{"compound": "CaGeO6Ti2", "space_group": "Fm-3m, #225", "method": "CHGNet 0.3.0 (machine-learned potential)", "softest optical mode frequency at q = 0 (negative if unstable) [cm^-1]": -344.4}
{"compound": "HfSe2Te2Zr", "system": "ultrathin sheet, +1% uniaxial strain along the shortest lattice vector", "method": "PBE", "work function φ [eV]": 4.98}
{"compound": "CrGa4", "space_group": "Im-3m", "method": "PBE", "E_form [eV per atom]": -0.15}
{"compound": "HgPb4Rh", "space_group": "I422, #97", "method": "PET-OMAD-S (machine-learned potential)", "incompressibility [GPa]": 67}
{"compound": "GeZr2TiO8", "space_group": "Pmm2", "method": "AM05", "remark": "doubtful: it includes the strain energy of another functional's geometry", "E_form [eV per atom]": -2.69}
{"compound": "LuMn4O8Sc", "space_group": "C2/m, #12", "method": "r2SCAN", "remark": "not the ground state", "density of states N(E) averaged over approximately EF ± 0.4 eV [states/eV per atom]": 0.231, "electron spin polarization in an energy window around EF [%]": 99.96, "maximum spin magnetic moment on a single atom [μB]": 3.675}
{"compound": "Ba2O6RuZr", "space_group": "Fm-3m, #225", "system": "-1% isotropic strain within the (001) plane", "method": "PBEsol", "density of states N(E) averaged over approximately EF ± 0.2 eV [states/eV per atom]": 0.264, "electron spin polarization in an energy window around EF [%]": -93.25, "maximum spin magnetic moment on a single atom [μB]": 1.069}
{"compound": "AsSbSe3", "system": "ultrathin sheet", "method": "HSE06", "remark": "doubtful", "EA [eV]": 4.47}
{"compound": "NbMoSn2S8", "space_group": "Pmm2", "system": "+2.25% biaxial strain in the (010) plane, other dimensions held", "method": "LDA", "remark": "doubtful: it includes the strain energy of another functional's geometry", "strain energy [meV/atom]": 14.57}
{"compound": "MgZr3", "space_group": "Pm-3m, #221", "method": "PBE", "volume per atom [Å3/atom]": 22.4}
{"compound": "Hf3S4Se2", "system": "ultrathin sheet, +0.75% in-plane biaxial strain", "method": "GLLB-SC", "direction-averaged hole mass mh (harmonic mean) [m_0]": 0.270}
{"compound": "BrClRb2", "space_group": "P4/mmm, #123", "system": "(001) plane strained biaxially by +3%, remaining dimensions unchanged", "method": "PET-OMAD-S (machine-learned potential)", "strain energy [meV/atom]": 7.676, "average in-plane stress (tensile positive) [GPa]": 1.213}
{"compound": "CdGeCl6", "system": "sheet", "method": "HSE06", "calculated smallest direct gap [eV]": 4.133}
{"compound": "AlCNbTi", "space_group": "P-3m1, #164", "method": "PBE", "density of states N(E) averaged over approximately EF ± 0.4 eV [states/eV per atom]": 0.344}
{"compound": "NbO5Ta", "space_group": "P2_1/m, #11", "system": "-0.8% isotropic strain within the (001) plane", "method": "PBE", "calculated smallest direct gap [eV]": 2.838}
{"compound": "Br5CoCs3", "space_group": "I4/mcm, #140", "system": "ferromagnetically ordered", "method": "rSCAN", "maximum spin magnetic moment on a single atom [μB]": 2.499}
{"compound": "Ge3SiSn2", "space_group": "P3m1, #156", "system": "-1% isotropic strain within the (0001) plane", "method": "r2SCAN+rVV10", "density of states N(E) averaged over approximately EF ± 0.2 eV [states/eV per atom]": 0.028}
{"compound": "CrFe3O6", "space_group": "R3, #146", "method": "r2SCAN", "magnetic moment [μ_B/atom]": 0.20}
{"compound": "NNbV", "space_group": "P3m1, #156", "method": "MACE-MPA-0 (machine-learned potential)", "G_Hill [GPa]": 47.32, "Young's modulus (Voigt–Reuss–Hill average) [GPa]": 133.0, "elastic constant C11 [GPa]": 352.7, "elastic constant C12 [GPa]": 156.3, "elastic constant C13 [GPa]": 175.3, "elastic constant C33 [GPa]": 390.2}
{"compound": "PdPtS2", "space_group": "C2/m, #12", "method": "LDA", "E_form [eV per atom]": -0.41}
{"compound": "CuGaS2", "space_group": "P4/mmm", "system": "+3% uniaxial strain along [001]", "method": "r2SCAN", "remark": "without LO-TO splitting", "maximum zone-center phonon frequency (no LO-TO splitting) [cm^-1]": 281, "expt.": "unstrained CuGaS2 (chalcopyrite, I-42d): highest zone-centre phonon = 372 cm⁻¹ (Raman spectroscopy)"}
{"compound": "GeSi", "space_group": "P-3m1, #164", "method": "PBE", "volume per atom [Å3/atom]": 22.1}
{"compound": "C2SiTi", "space_group": "P3m1, #156", "method": "LDA", "effective mass of electrons [m_0]": 0.92}
{"compound": "PtSe4Sn", "system": "ultrathin sheet, +1.5% in-plane biaxial strain", "method": "PBE", "EA [eV]": 4.66}